Simulation summary

formula  space group  system  method  remark  result  experiment
Y2LiSn  P4/mmm  -  PET-OMAD-S (machine-learned potential)  -  bulk modulus 49 GPa  -
Hf2SnN  R3m  -  DFT (r2SCAN)  -  volume 16.6 Å³ per atom  -
AlVO4  F-43m  -  DFT (LDA)  -  lowest optical phonon at the zone centre (negative if imaginary) 25.45 cm⁻¹  -
iridium cadmium aluminum boride Ir4Cd4AlB  C2/m  -  DFT (PBEsol)  -  formation energy -0.12 eV per atom  -
Sn2Se3S  C2  -  DFT (PBEsol)  doubtful  static dielectric constant 13.8  -
intermetallic IrAgCu2Al4  P3m1  -  PET-OMat-S (machine-learned potential)  without LO-TO splitting  highest zone-center phonon 351 cm⁻¹  -
strontium niobium oxide SrNbO3  R-3c  -  mBEEF  -  density of states within about 0.2 eV of the Fermi level 0.267 states/eV per atom  -
barium calcium phosphide BaCa2P2  P-3m1  +3% uniaxial strain along [11-20]  MS-PBEl  -  calculated smallest direct gap 1.917 eV  -
intermetallic Pt2Cu3Al3  P-62m  -  hybrid DFT (HSE06)  -  calculated band gap 0.00 eV  -
strontium titanium fluoride SrTiF6  R-3  -  mBEEF  -  volume 19.8 Å³ per atom  -
gallium aluminum phosphide GaAl2P3  I-4m2  +1.2% uniaxial strain along [001]  DFT (r2SCAN)  -  mean transverse strain -0.374 %  -
In4AlAs2Bi3  Imm2  -  r²SCAN+rVV10+SOC  doubtful: it includes the strain energy of another functional's geometry  formation energy -0.12 eV per atom  -
lead chromium fluoride PbCrF6  R-3  -  DFT (PBEsol)  -  bulk modulus 10 GPa  -
CS2  Pa-3  -  MACE-MPA-0+D3(BJ) (machine-learned potential)  -  lowest optical phonon at the zone centre (negative if imaginary) 23.39 cm⁻¹  -
hcp Au  P63/mmc  -  r²SCAN+D3(BJ)  -  volume 17.2 Å³ per atom  volume = 17.77 Å³/atom (diffraction)
Ba2MgSeO6  Fm-3m  -  DFT (r2SCAN)  -  volume 12.6 Å³ per atom  -
intermetallic Ba4ZnBi5  C2/m  -  optB88-vdW  doubtful: the cell and its end members may not have kept one structure  energy of mixing from Ba2Zn3 and Ba2Bi3 in the Immm structure -21.54 meV/atom  -
MoW3Te8  P-6m2  -  rVV10  -  volume 28.9 Å³ per atom  -
Nb3W5  C2  -  DFT (r2SCAN)  -  volume 16.6 Å³ per atom  -
D019 YMg3  -  -  revTPSS  -  volume 24.7 Å³ per atom  -
MgZn3Ge4O12  C2  -  evGW0@PBEsol  -  calculated band gap 4.71 eV  -
Hf2GePtS8  C2/m  on the lattice of Hf2SnPtS8  hybrid DFT (HSE06)  -  calculated band gap 1.20 eV  -
GaAlB2N4  Amm2  -  PET-OMat-S (machine-learned potential)  -  lowest optical phonon at the zone centre (negative if imaginary) 189.9 cm⁻¹  -
barium titanium sulfide Ba3Ti2S6  I4/mmm  -0.5% biaxial strain in the (001) plane  rev-vdW-DF2  -  density of states within about 0.4 eV of the Fermi level 0.630 states/eV per atom; spin polarisation near the Fermi level 9.75 %; largest spin moment on one atom 0.127 μB  -
intermetallic Ti2VSn  Ama2  -  r²SCAN+SOC  -  calculated band gap 0.00 eV  -
radium beryllium arsenide RaBe2As2  I4/mmm  -  PET-MAD-S 1.6 (machine-learned potential)  -  volume 21.0 Å³ per atom  -
magnesium hafnium fluoride MgHfF6  Fm-3m  -  PET-MAD-S 1.6 (machine-learned potential)  -  shear modulus (Hill average) 39.75 GPa; Young's modulus (Hill average) 102.2 GPa; elastic constant C11 200.9 GPa; elastic constant C12 18.55 GPa; elastic constant C44 21.04 GPa; Poisson's ratio (Hill average) 0.285  -
calcium cadmium silver sulfide CaCdAg4S4  C2/m  -  PET-OMAD-S+D3(BJ) (machine-learned potential)  -  lowest optical phonon at the zone centre (negative if imaginary) 24.14 cm⁻¹  -
intermetallic TiAg2Al  Fm-3m  -  DFT (r2SCAN)  -  volume 16.4 Å³ per atom  -
PtMn  P4/mmm  +1.6% uniaxial strain along [001]  r²SCAN+rVV10  -  magnetic moment 0.00 μB per atom  -
indium gallium aluminum phosphide InGa2AlP4  Amm2  -  DFT (LDA)  -  calculated band gap 1.03 eV  -
intermetallic HfZrPb4  P-1  -  DFT (LDA)  -  density of states within about 0.4 eV of the Fermi level 0.461 states/eV per atom  -